Zr4Rh2O (Fd-3m): calculated and measured properties

Band gap: calculated: DFT (r2SCAN) 0.00 eV | lab: 0 eV (metallic, no gap)